{"compound": "CaMgO2", "space_group": "R-3m", "method": "HSE06 hybrid DFT", "volume [Å³/atom]": 12}
{"compound": "SnIn2Cu2Sb", "space_group": "P-4m2", "method": "r2SCAN meta-GGA", "volume [Å³/atom]": 22}
{"compound": "ScMgSe2", "space_group": "R-3m", "method": "SCAN", "volume [Å³/atom]": 20}
{"compound": "V3W2", "space_group": "Fmmm", "method": "HSE06 hybrid DFT", "volume [Å³/atom]": 14}
{"compound": "Fr2AsCl5", "space_group": "I4mm", "method": "PET-MAD-S 1.6 (machine-learned potential)", "volume [Å³/atom]": 35}
{"compound": "PtNiRh4La2B2", "space_group": "I4/mmm", "method": "HISS", "volume [Å³/atom]": 15}
{"compound": "VTa2B2", "space_group": "P4/mbm", "method": "r2SCAN-L", "volume [Å³/atom]": 12}
{"compound": "Cu2MgSbS4", "space_group": "I-42m", "method": "PET-OMat-S (machine-learned potential)", "volume [Å³/atom]": 22}
{"compound": "PbBaI", "space_group": "R-3m", "method": "rev-vdW-DF2", "volume [Å³/atom]": 45}
{"compound": "SnPb2SSe2", "space_group": "P-3m1", "system": "+2% biaxial strain in the (10-10) plane", "method": "vdW-DF2", "volume [Å³/atom]": 32}
{"compound": "ZrTe2", "space_group": "R-3m", "method": "optB86b-vdW", "volume [Å³/atom]": 31}
{"compound": "MoNbTa", "space_group": "Imma", "method": "SevenNet-0 (machine-learned potential)", "volume [Å³/atom]": 18}
{"compound": "In2CN2O2", "space_group": "P6_3/mmc", "method": "r2SCAN meta-GGA", "volume [Å³/atom]": 12}
{"compound": "AgLiSe", "space_group": "F-43m", "method": "AM05", "volume [Å³/atom]": 20}
{"compound": "Mo2Ge", "space_group": "P-31m", "method": "GGA-PBEsol", "remark": "doubtful: it relaxed to a cell whose proportions differ from the given one's by over 8%", "volume [Å³/atom]": 18}
{"compound": "AlGa3AsP3", "space_group": "Pmm2", "method": "r2SCAN meta-GGA", "volume [Å³/atom]": 21}
{"compound": "InPO4", "space_group": "I4_1/amd", "method": "SevenNet-0+D3(BJ) (machine-learned potential)", "volume [Å³/atom]": 11, "lab value": "InPO4 (Cmcm): volume = 11.75 Å³/atom (diffraction)"}
{"compound": "SnAuCu", "space_group": "I4/mmm", "system": "+3% uniaxial strain along [110]", "method": "GGA-PBEsol", "volume [Å³/atom]": 18}
{"compound": "GeP", "space_group": "P-3m1", "method": "r2SCAN+rVV10", "remark": "doubtful", "volume [Å³/atom]": 22, "lab value": "GeP (C2/m): volume = 20.75 Å³/atom (90 K, diffraction)"}
{"compound": "ScAgO2", "space_group": "P6_3/mmc", "method": "MACE-MPA-0 (machine-learned potential)", "volume [Å³/atom]": 14}
{"compound": "SnCSi", "space_group": "Imm2", "method": "r2SCAN meta-GGA", "volume [Å³/atom]": 17}
{"compound": "AlIn3Sc3N7", "space_group": "R3m", "method": "GGA-PBEsol", "volume [Å³/atom]": 11}
{"compound": "Sb3Al2PAs4", "space_group": "R3m", "method": "r2SCAN meta-GGA", "volume [Å³/atom]": 29}
{"compound": "Sn4SSeTe2", "space_group": "R-3m", "system": "at 6 GPa", "method": "PET-OMat-S (machine-learned potential)", "volume [Å³/atom]": 26}